{"formula": "BiYO2Cl2", "sg": "P4/nmm", "xc": "r2SCAN+D4", "remark": "or more", "highest hole effective mass in any crystal direction [m_0]": 50}
{"formula": "Pt6Ni2Nb", "sg": "P-31m", "xc": "PBE", "cell volume per atom [Å^3/atom]": 15}
{"formula": "potassium trichloride", "sg": "Pnma", "xc": "G0W0 from r2SCAN, before the exciton", "calculated G0W0 band gap without excitonic effects [eV]": 5.45}
{"formula": "Si(111) with 1/3 ML each of H, OH and SH under +2.8% strain", "xc": "PBEsol", "remark": "counted from the hydrogen-terminated face", "surface stress change Δτ [N/m]": 0.227}
{"formula": "Ba2Pd2In", "sg": "C2/c", "case": "(20-1) surface", "xc": "r2SCAN", "workfunction [eV]": 2.7}
{"formula": "phosphorus-doped CdTe containing 10 mol% ZnTe, with a dopant concentration of 10^18.9 cm⁻³, after growth in 10^0 bar of hydrogen at 1000 °C and anion share 0 followed by annealing at 600 °C", "xc": "VASP (PBEsol with hybrid band edges)", "log10 of the hole concentration in cm⁻³": 18.13, "acceptor transition level relative to the VBM [eV]": 0.0493, "decimal logarithm of the solubility in atoms per cubic centimetre": 19.45, "dopant supersaturation [eV]": -0.214}
{"formula": "In5Lu4Ba(001)", "sg": "P4/mmm", "xc": "PBE", "E_surf [J/m^2]": 0.6}
{"formula": "Pt3Ti", "sg": "Pmmn", "xc": "r2SCAN", "cell volume per atom [Å^3/atom]": 15, "expt.": "Pt3Ti (P-3m1): volume = 14.61 Å³/atom (diffraction)"}
{"formula": "Pt8Y5Sr3(110)", "sg": "Pm-3m", "xc": "r2SCAN", "E_surf [J/m^2]": 0.9}
{"formula": "strained Pt/Co3/Pd1/Ag2 heterostructure (ε = −0.5%)", "xc": "PBEsol", "strain energy E_strain of the magnet/cap stack [J/m^2]": 2.48}
{"formula": "RuCoP(210)", "sg": "Pnma", "xc": "PET-MAD", "ETS for H2O dissociation (relaxed and evaluated with an ML potential) [eV]": 0.27, "ΔE_ads of undissociated H2O (relaxed and computed with an ML potential) [eV]": -0.57, "H2O dissociation final-state energy EFS (adjacent fragments, ML potential energies and geometries) [eV]": -0.12}
{"formula": "marcasite iron disulphide", "sg": "Pnnm", "xc": "r2SCAN", "cell volume per atom [Å^3/atom]": 13, "expt.": "volume = 13.61 Å³/atom (diffraction)"}
{"formula": "AlScCO", "sg": "P63mc", "xc": "r2SCANh", "enthalpy of formation [eV per atom]": -2.0}
{"formula": "NbPSe(011)", "sg": "Immm", "xc": "r2SCAN+rVV10", "E_surf [J/m^2]": 0.6}
{"formula": "ZrSeS", "sg": "C2/m", "xc": "r2SCAN+rVV10", "magnetic moment [μB per atom]": 0.0}
{"formula": "EuCs2Br4", "sg": "I4/mmm", "xc": "r2SCAN+rVV10", "remark": "the magnetic order is undecided", "magnetic moment [μB per atom]": 1.0}